L12 TaCo3, -3% uniaxial strain parallel to [111] by PBEsol+DMFT → calculated band gap 0.0 eV
Cd3SnTe4 (Pm-3m), +1.5% shear strain between [110] and [001] by r²SCAN-L → calculated band gap 0.0 eV
hexagonal La2O3 (P-3m1), +1.8% shear strain between [11-20] and [1-100] by PBEsol → calculated band gap 3.8 eV; vs experiment: unstrained La2O3 (P-3m1): band gap = 5.4 eV
Ti5Ga (Cmmm, No. 65), same cell size and shape as Ti5Sn by HSE06 → calculated band gap 0.0 eV
C2H6Hg2O6S2 (C2/c, No. 15), P = 4.5 GPa by HSEsol+SOC → calculated band gap 4.2 eV
CaCu3SiGe3O12 (R-3, No. 148) by PBE0 → calculated band gap 4.9 eV
CF4 (C2/c, No. 15) by HSE06+D3 → calculated band gap 11.8 eV
FrRb2TaTe4 (I-42m, No. 121), ordered I-42m structure by sX-LDA → calculated band gap 1.7 eV
hexagonal CsNiF3 (P63/mmc), spins ferromagnetic by r²SCAN → calculated band gap 3.2 eV
Cd4Zn4Se7Te (Pmm2, No. 25), +3% [001]/[100] shear strain by GW (G₀W₀@HSE06) → calculated band gap 1.8 eV
Pb2SnZr3O9 (Cmmm, No. 65) by evGW@r²SCAN → calculated band gap 2.8 eV
CsAs4N3O6 (P6/mmm, No. 191), +3.6% [1-100]/[11-20] shear strain by WC → calculated band gap 2.4 eV
Sr2HfPbO6 (R3) by CAM-B3LYP → calculated band gap 7.0 eV
NaLiTa2O6 (R3, No. 146), R3 ordering, 50% unlike pairs by GW (G₀W₀@r²SCAN) → calculated band gap 4.2 eV
ScAgCu2F8 (I-4, No. 82), biaxial ε∥ = +3.6%, (001) plane by PBEsol (remark: doubtful: the gap is so narrow that the bands may be crossed or inverted) → calculated band gap 0.1 eV
Ca3V2O8 (C2/m, No. 12), ε = -2.25% along [010], all other strain components zero by PBEsol → calculated band gap 3.4 eV; vs experiment: unstrained Ca3V2O8 (R3c): band gap = 3.55 eV (powder, UV-vis diffuse reflectance)
InAl2P3 (Imm2, No. 44) by HSE06@PBE → calculated band gap 2.2 eV
Sr2CoCuP2 (P-6m2, No. 187) by LAK → calculated band gap 0.0 eV
CAl4I6O (R3m, No. 160) by HSEsol → calculated band gap 2.3 eV
LaRuIrAsP (C222, No. 21) by r²SCAN → calculated band gap 0.0 eV
HfTa2Pt2S10 (C2/m, No. 12), P = 3 GPa by r²SCAN+D3(BJ) → calculated band gap 0.0 eV
Cr2OTeBr2 (Pmmn, No. 59), P = 1 GPa by HISS → calculated band gap 0.0 eV
TiSe3 (Cmcm, No. 63), biaxial ε∥ = -2.4%, (010) plane by HSE06+D3(BJ) → calculated band gap 0.0 eV
Cr2TaMoC4 (Pmm2), +1.5% uniaxial strain along [010] by MS2 → calculated band gap 0.0 eV